hybrid DFT (HSE06) predicts that cobalt bromide in Pna21 has a calculated direct gap Eg^dir of 3.89 eV. Measurements on CoBr2 (P-3m1) find a band gap of 3.0 eV (film, 1 layer, scanning tunnelling spectroscopy).